crystal & symmetry & functional & volume per atom [Å^3/atom] & experiment \\
\hline
Ca2CdSbBr3 & P4/mmm & DFT-LDA & 29.1 & - \\
CaZnSn & Pnma & r²SCAN & 23.7 & CaZnSn (P63mc): volume = 23.86 Å³/atom (diffraction) \\
MoAl3Cu2 & Imm2 & PET-OMat-S (machine-learned potential) & 14.1 & - \\
MgZn5GeO8 & Immm & r²SCAN & 10.2 & - \\
Ba2SrCl6 & Immm & GGA-PBEsol & 30.1 & - \\
Ir4Cd3Si & Fmmm & r²SCAN & 15.6 & - \\
Cs2BaCd2O4 & C2/m & HSE & 22.8 & - \\
L12 ZrPt3 & Pm-3m & PET-MAD-S 1.6 (machine-learned potential) & 16.3 & volume = 15.88 Å³/atom (diffraction) \\
NiAgAl2 & Fm-3m & r²SCAN & 13.8 & - \\
Ti3Si & Pm-3n & MACE-MPA-0 (machine-learned potential) & 15.1 & - \\
Sr4Cu2O4BrClI2 & Amm2 & r²SCAN & 21.6 & - \\
Al4Ga2PN5 & C2 & GGA-PBEsol & 10.1 & - \\